compound & symmetry & observed & theory & result \\
\hline
orthorhombic LaGaO3 & Pnma & band gap = 4.4 eV & GW (G₀W₀@r2SCAN) & calculated band-gap energy 5.86 eV \\
RbK2SbCl6 & R3 & - & r2SCAN+rVV10 & shortest Sb–Cl distance 2.61 Å; shortest K–Cl distance 3.08 Å; shortest Rb–Cl distance 3.17 Å \\
MnNb$_3$O$_{24}$P$_6$ & P1 & - & r2SCAN+U shifted to the HSE06 gap & refractive index in the long-wavelength limit 1.77; electronic contribution to the dielectric constant 3.15; n at 589 nm 1.81; static electronic birefringence 0.028; birefringence (λ = 589 nm) 0.031; Abbe number (ν$_d$) 26 \\
rhombohedral scandium fluoride & R$\bar{3}$c & ScF3 (Pm-3m): volume = 16.15 Å³/atom (300 K, diffraction) & r²SCAN & V/N 15.9 Å3/atom \\
Al$_2$La$_6$S$_{14}$Si & P3 & - & r2SCAN shifted to the HSE06 gap & direct absorption onset at α = 1 μm⁻¹ 3.29 eV; calculated absorption onset energy minus bandgap 0.36 eV; direct absorption onset at α = 10 μm⁻¹ 3.82 eV; linear absorption coefficient (direct transitions, 589 nm) 0.00 per μm; ideal solar cell efficiency for a 0.5 μm thick absorber with direct absorption only 2.1 % \\
Cl$_6$KPuV & P$\bar{3}$1c & - & r2SCAN+U & E above hull 29 meV atom⁻¹; density ρ 3.33 g/cm³ \\
NpO$_6$PtSr$_2$ & C2/m & - & r²SCAN & ΔH$_f$ -2.70 eV atom⁻¹ \\
In$_2$O$_6$Zn$_3$ & R3m & In2O6Zn3 (lamellar, wurtzite-type ZnO slabs interspersed with InO3 lamella, R-3m): band gap = 2.6 eV & HSE & calculated minimum direct energy gap 2.23 eV; calculated E$_g$^SOC 2.21 eV \\
S$_7$Sr$_3$Th & Imm2 & - & r²SCAN & r2SCAN band gap before spin-orbit correction 1.79 eV \\
Cu$_4$Pd$_3$Zr$_2$ & C2/m & - & r²SCAN & Zr 4d orbital occupancy per atom 3.1; occupied Zr 4d band centre relative to E$_F$ -2.97 eV; Pd 4d orbital occupancy per atom 9.3; occupied Pd 4d band centre relative to E$_F$ -3.65 eV; Cu 3d orbital occupancy per atom 9.7; occupied Cu 3d band centre relative to E$_F$ -3.14 eV \\
Ca$_2$RhSb$_2$ & C2/m & - & r2SCAN+rVV10 & real permittivity ε′ at 633 nm 4.6; imaginary dielectric function ε$_2$(633 nm) 11 \\
potassium hexafluororhenate(IV) (K$_2$ReF$_6$) & P4$_2$/mnm & - & r²SCAN & ΔH$_f$ -2.74 eV atom⁻¹ \\
BrIRbTl & P4/mmm & - & r2SCAN+rVV10 shifted to the HSE06 gap & refractive index in the long-wavelength limit 1.95; electronic contribution to the dielectric constant 3.81; n at 589 nm 2.04; static electronic birefringence 0.133; birefringence (λ = 589 nm) 0.173; Abbe number (ν$_d$) 14 \\
F$_6$RbSe & R$\bar{3}$m & - & r2SCAN shifted to the HSE06 gap & refractive index perpendicular to the c axis at 589 nm 1.29; n$_c$(589 nm) 1.12 \\
AlCr$_5$ & Cmmm & - & r²SCAN & a-axis electron effective mass 0.66 m_0; electron m* (∥ c) 1.0 m_0; electron effective mass m$_e$* along the b direction 1.0 m_0 \\
KAgIBr6 & P1 & - & r2SCAN+rVV10 & ΔH$_f$ -0.54 eV atom⁻¹ \\
CsZnPuCl6 & P312 & - & r2SCAN+U & unsigned quadrupole coupling constant (QCC) of Zn 1.19 MHz; highest-frequency Zn NQR line 0.330 MHz; Cl-site V$_{zz}$ 5.96 ×10²¹ V/m²; η$_Q$(Cl) 0.82; unsigned quadrupole coupling constant (QCC) of Cl 11.8 MHz; highest-frequency Cl NQR line 6.52 MHz \\
Cs2RuTe3O12 & R-3m & - & r²SCAN & Cs-site V$_{zz}$ 0.87 ×10²¹ V/m²; η$_Q$(Cs) 0.00; unsigned quadrupole coupling constant (QCC) of Cs 0.072 MHz; highest-frequency Cs NQR line 0.016 MHz; Ru-site V$_{zz}$ -15.4 ×10²¹ V/m²; η$_Q$(Ru) 0.00 \\
BaGe2Te4 & I4/m & - & r2SCAN+rVV10 & interband ε$_2$ averaged over 800–2500 nm 6.8 \\
Mn$_{12}$Zr & C2 & - & r²SCAN & elastic tensor component C$_{44}$ 66.9 GPa; elastic tensor component C$_{55}$ 80.3 GPa; elastic tensor component C$_{66}$ 64.8 GPa; elastic tensor component C$_{15}$ 2.7 GPa; elastic tensor component C$_{25}$ -3.6 GPa; elastic tensor component C$_{35}$ 0.4 GPa \\
CoGa$_2$La$_4$ & P2$_1$/m & - & r²SCAN & μ_0M_s 0.031 T; spin polarisation P(E$_F$) 22 % \\
Sr2Pd4InSb3 & P-4m2 & - & r²SCAN & real permittivity ε′ at 633 nm -6.2; imaginary dielectric function ε$_2$(633 nm) 10 \\
LiBaInSb2 & I-4m2 & - & r2SCAN+rVV10 shifted to the HSE06 gap & calculated absorption onset energy minus bandgap 0.22 eV; direct absorption onset at α = 10 μm⁻¹ 1.63 eV; linear absorption coefficient (direct transitions, 589 nm) 36 per μm; ideal solar cell efficiency for a 0.5 μm thick absorber with direct absorption only 10.8 % \\
GaPd$_2$Sr$_2$ & Immm & - & r²SCAN & ΔH$_f$ -0.69 eV atom⁻¹ \\